First-principles data

r²SCAN+SOC predicts that a neutral Sr vacancy defect in rhombohedral SrMg2Ag9 [No. 166] (48-atom simulation cell, with respect to the elemental phases) (remark: doubtful: it includes the strain energy of another functional's geometry) has a formation energy of 2.5 eV.

In the lab, CuCr2O4 (Fddd) shows an ordered moment of 2.61 μB (for Cr, 2 K, neutron powder diffraction). PBEsol predicts that cubic spinel cupric chromite has a density of states within about 0.4 eV of the Fermi level of 0.556 states/eV per atom, a spin polarisation near the Fermi level of 98.19 % and a largest spin moment on one atom of 2.307 μB.

SCAN predicts that a neutral H interstitial defect in hexagonal La2PtPdP2 [No. 187] (supercell of 24 atoms) has a density of states within about 0.4 eV of the Fermi level of 0.263 states/eV per atom.

HSE06 predicts that tetragonal LaAu2ZnAl [No. 119] has a density of states within about 0.2 eV of the Fermi level of 0.566 states/eV per atom.

Experiment gives KMnF3 (Pm-3m) a volume of 14.65 Å³/atom (293 K, diffraction). PBEsol predicts that KMnF3 [P21/m] (remark: not the ground state) has a volume of 14 Å³ per atom.

HSE06 predicts that a monoclinic FeBi2F8(100) slab [No. 12] (9.3 Å thick) has a net magnetic moment of 0.4 μB per atom.

HSE06 gives a neutral Hf antisite on the Cu site in tetragonal ordered HfPdCuIn0.5Ga0.5 [No. 115] (supercell of 32 atoms) a density of states within about 0.4 eV of the Fermi level of 0.293 states/eV per atom.

SevenNet-0 (machine-learned potential) predicts that tetragonal RhCo2Pt [No. 119] has a bulk modulus of 232 GPa.

HSE06 gives a Sb-on-Sn substitution in orthorhombic ordered Sn0.5Ge0.5N [No. 46] (1 out of 8) a theoretical widest gap near the Fermi level of 0.862 eV and a theoretical gap between filled and empty levels of 0.000 eV.

r2SCAN gives a Cu-on-Mg substitution in tetragonal ordered Mg0.25Cd0.25Zn0.5Se [No. 121] (1 out of 5) a lattice constant a of 5.792 Å, a lattice constant c of 11.80 Å, a mean distance from the doped site to its 4 nearest neighbours of 2.422 Å and a change in volume per atom of -1.188 %.

HISS gives a Cd-on-Ga substitution (8-fold site) in orthorhombic Y2Pt4NiGa3 [No. 21] (1 out of 9) a density of states within about 0.4 eV of the Fermi level of 0.347 states/eV per atom.

MACE-MPA-0 (machine-learned potential) gives the (110) surface of SrAuAs [I41md] (12.4 Å film) a surface energy of 0.6 J/m².